With r²SCAN, we obtain for GeBiGaSe4 in #119 a total DOS at the Fermi energy of 0.177 states/eV per atom.
With r²SCAN, we obtain for ZrSF2 in #123 a calculated Eg of 1.5 eV.
Calculations on a nanosheet of germanium monoselenide with GGA-PBE (remark: without LO-TO splitting) yield a highest Γ-point phonon frequency of 227 cm-1.
With GGA-PBEsol, we obtain for Mo4AlSe8 in #216 (remark: doubtful: the average over energy may be far from the value at the Fermi level itself, and can even change the other way) a near-Fermi-level density of states (DOS, window half-width ≈ 0.4 eV) of 0.377 states/eV per atom and a spin polarisation near the Fermi level of -20.07 %.
Calculations on HfZrTi2N4 in #47 with GGA-PBEsol yield a distance from Zr to its farthest first-shell neighbor of 2.218 Å.
With r²SCAN, we obtain for In6PAs5 in #6 a V/N of 28 Å3/atom.
Calculations on ordered W0.5Mo0.5O3 in #35 (+1.5% [010] uniaxial strain, lateral dimensions fixed) with GGA-PBE yield a strain energy Es of 1.682 meV atom⁻¹ and a longitudinal stress in uniaxial tension (+) or compression (−) of 2.705 GPa.
With PET-OMAD-S (machine-learned potential), we obtain for InYAl2N4 in #25 a V/N of 13 Å3/atom.
With GGA-PBEsol, we obtain for Pt2CuAl5 in #6 a V/N of 15 Å3/atom.
With GGA-PBE, we obtain for NaLiTa2O6 in #146 (-3% [1-100] uniaxial strain) a calculated minimum direct band gap of 3.374 eV.
With GGA-PBE, we obtain for alpha-Al2S3 in P61 (+1% biaxial strain in the (0001) plane) a low-frequency dielectric constant of 8.
Experimentally, unstrained La2TiO5 (Pnma) has a volume of 15.47 Å³/atom (diffraction). Calculations on La2TiO5 in #62 (biaxially strained by -1% in the (010) plane) with GGA-PBEsol yield a V/N of 15 Å3/atom.
Calculations on ScGe2SbTe5 in #156 (biaxially strained by -0.5% in the (0001) plane) with GLLB-SC yield a calculated minimum direct band gap of 0.710 eV.
Calculations on gallia in #167 (in the unit cell of Al2O3) with r²SCAN yield an elastic constant C33 of 529.3 GPa and an elastic constant C44 of 136.0 GPa.
Experiment gives InSb (F-43m) a volume of 34.12 Å³/atom (diffraction). Calculations on wurtzite indium(III) antimonide with GGA-PBEsol yield a V/N of 35 Å3/atom.
With PET-MAD-S 1.6 (machine-learned potential), we obtain for ordered Sn0.125Ge0.125Si0.75 in #160 (P = 1 GPa) a V/N of 22 Å3/atom.